{"compound": "CdB₂PbO₆", "space_group": "R3̄, #148", "system": "(101̄0) biaxial strain, ε = -1.2%", "method": "r²SCAN", "static k value": 11}
{"compound": "Rb3InH6", "space_group": "Fm-3m", "method": "r²SCAN", "static k value": 15}
{"compound": "Sc₅LaO₉", "space_group": "Cm, #8", "system": "-0.8% uniaxial deformation along [010]", "method": "r²SCAN", "static k value": 23}
{"compound": "BeLi₂GeSe₄", "space_group": "I4̄, #82", "method": "r²SCAN", "static k value": 8}
{"compound": "SnIn₂MgO₆", "space_group": "R3, #146", "method": "r²SCAN", "static k value": 11}
{"compound": "tetragonal BaO2", "space_group": "I4/mmm", "system": "+0.75% uniaxial strain along [001]", "measured": "unstrained BaO2 (I4/mmm): static permittivity = 10.7 (298 K, at 2 MHz)", "method": "r²SCAN", "static k value": 14}
{"compound": "PdCa₂O₄", "space_group": "Cmmm, #65", "method": "GGA-PBEsol", "static k value": 11}
{"compound": "tetragonal calcium wolframate", "system": "-1% uniaxial deformation along [001]", "measured": "unstrained CaWO4 (I41/a): static permittivity = 10.7 (powder, microwave permittivity measurement)", "method": "GGA-PBEsol", "static k value": 12}
{"compound": "MgPb₂S₃", "space_group": "P3̄m1, #164", "method": "GGA-PBEsol", "remark": "doubtful", "static k value": 56}
{"compound": "In₃LuO₄F₄", "space_group": "P1, #1", "method": "r²SCAN", "static k value": 12}
{"compound": "MgRb₂CsBr₅", "space_group": "Immm, #71", "system": "(100) biaxial strain, ε = -1.5%", "method": "GGA-PBEsol", "static k value": 7}
{"compound": "LiH", "space_group": "R3m", "measured": "LiH (Fm-3m): static permittivity = 12.9 (298 K, lithium-7 isotope)", "method": "r2SCAN+D4", "static k value": 13}
{"compound": "orthorhombic cadmium diphosphide", "system": "-1.5% uniaxial deformation along [010]", "method": "GGA-PBEsol", "static k value": 12}
{"compound": "V₂ScYO₈", "space_group": "I4̄, #82", "system": "+1.5% (001) biaxial strain, out-of-plane dimension fixed", "method": "GGA-PBEsol", "static k value": 27}
{"compound": "ordered ZnS₀.₂₅Se₀.₇₅", "space_group": "Cm, #8", "system": "(001) biaxial strain, ε = -0.5%", "method": "r²SCAN", "static k value": 9}
{"compound": "Sr2CaO2ClBr", "space_group": "I4mm", "method": "GGA-PBEsol", "static k value": 31}
{"compound": "TiGeO₄", "space_group": "I4₁/a, #88", "method": "GGA-PBEsol", "static k value": 31}
{"compound": "Ba₄As₂HBr", "space_group": "R3̄m, #166", "method": "r2SCAN+D4", "static k value": 15}
{"compound": "MgCN₂ (magnesium carbodiimide)", "space_group": "R3̄m, #166", "system": "under +0.75% shear between [112̄0] and [11̄00]", "method": "GGA-PBEsol", "static k value": 8}
{"compound": "LiCsGeF₆", "space_group": "P312, #149", "method": "GGA-PBEsol", "static k value": 6}
{"compound": "Li8SF6", "space_group": "R-3", "method": "GGA-PBEsol", "static k value": 7}
{"compound": "InBaSiH", "space_group": "P3m1, #156", "method": "GGA-PBEsol", "remark": "doubtful", "static k value": 25}
{"compound": "BiAlSr₂O₆", "space_group": "I4/m, #87", "method": "r²SCAN", "static k value": 18}
{"compound": "In2Al3As3P2", "space_group": "Imm2", "system": "at 8 GPa", "method": "GGA-PBEsol", "remark": "doubtful", "static k value": 12}
{"compound": "ordered RaMg₂Se₁.₅S₁.₅", "space_group": "C2, #5", "method": "GGA-PBEsol", "static k value": 15}
{"compound": "AlInSrTe₂Se₂", "space_group": "Pnc2, #30", "method": "r2SCAN+D3(BJ)-ATM", "static k value": 11}
{"compound": "CdMg₂CaO₄", "space_group": "Cmmm, #65", "method": "SG4", "static k value": 36}
{"compound": "ZnCa₃N₂O", "space_group": "P4/mmm, #123", "method": "GGA-PBEsol", "remark": "doubtful", "static k value": 16}
{"compound": "AcSr₂NaTe₂Se₂", "space_group": "P2/m, #10", "system": "+1% uniaxial deformation along [010]", "method": "GGA-PBEsol", "remark": "doubtful", "static k value": 15}
{"compound": "ZnSnF₆ (zinc hexafluorostannate)", "space_group": "Fm3̄m, #225", "method": "r²SCAN", "static k value": 5}
{"compound": "LiTaTe2", "space_group": "P63/mmc", "method": "GGA-PBEsol", "remark": "doubtful", "static k value": 19}
{"compound": "GaYSc₂N₄", "space_group": "R3m, #160", "system": "lattice parameters set to Sc₂InGaN₄ values", "method": "GGA-PBEsol", "static k value": 46}